DFT results

GGA-PBEsol predicts that rhombohedral Ta7Mo (R-3m) has a volume per atom of 17 Å³/atom.
r2SCAN+D3(BJ) predicts that C8H20AsLiO4 (C2/c) (at 6 GPa) has a volume per atom of 7 Å³/atom.
sX-LDA gives Sr2ZnO3 (P-3m1) a volume per atom of 14 Å³/atom.
GGA-PBEsol predicts that orthorhombic Sc2TiN3 (Cmmm) has a volume per atom of 10 Å³/atom.
SCAN+rVV10 gives YSH (P-6m2) a volume per atom of 15 Å³/atom.
PET-OMAD-S+D3(BJ) (machine-learned potential) predicts that monoclinic Ca2WSeO8 (P2/c) has a volume per atom of 12 Å³/atom.
GGA-PBEsol predicts that tetragonal NpAu2Sn2 (I4/mmm) (remark: not the ground state) has a volume per atom of 23 Å³/atom.
optPBE-vdW predicts that monoclinic PbCdSn4S6 (P2/m) (at 6 GPa) has a volume per atom of 23 Å³/atom.
GGA-PBEsol predicts that orthorhombic Eu4La4Sb3As (Amm2) has a volume per atom of 30 Å³/atom.
HSE06 predicts that RuGa2Al6 (P-62m) has a volume per atom of 16 Å³/atom.
PET-MAD-S 1.6 (machine-learned potential) predicts that monoclinic Cd2Sn2AsSb3 (C2) has a volume per atom of 33 Å³/atom.
r²SCAN predicts that orthorhombic WTeO6 (Cmmm) has a volume per atom of 15 Å³/atom.
LDA gives cubic SrMoS3 (Pm-3m) (at 4.5 GPa) a volume per atom of 20 Å³/atom.
optB88-vdW gives MgY2Te4 (R-3m) a volume per atom of 32 Å³/atom.
r²SCAN gives tetragonal Mo2NiCo (P4/mmm) (remark: doubtful) a volume per atom of 13 Å³/atom.
HSE06 gives orthorhombic In4GaP3As2 (Imm2) (+1% biaxial strain in the (001) plane) a volume per atom of 26 Å³/atom.
HSE06+D3 predicts that triclinic C2H8ClNOGe (P-1) (at 3 GPa) has a volume per atom of 9 Å³/atom.
r²SCAN gives monoclinic HfNbCrN3 (C2) a volume per atom of 11 Å³/atom.
HSE06+D3 gives rhombohedral Ga4TeSe3 (R3m) a volume per atom of 27 Å³/atom.
GGA-PBEsol predicts that Au6InSb (Pmm2) has a volume per atom of 18 Å³/atom.
PET-OMat-S (machine-learned potential) gives K2NiH4 (I4/mmm) a volume per atom of 18 Å³/atom.
GGA-PBEsol gives orthorhombic Ti2Au3 (Cmcm) a volume per atom of 17 Å³/atom.
GGA-PBEsol gives RbKS5 (Cm) a volume per atom of 30 Å³/atom.
SevenNet-0 (machine-learned potential) gives hexagonal Mg2Ga (P-62c) a volume per atom of 21 Å³/atom. In the lab, Mg2Ga (P-62c) shows a volume of 20.15 Å³/atom (diffraction).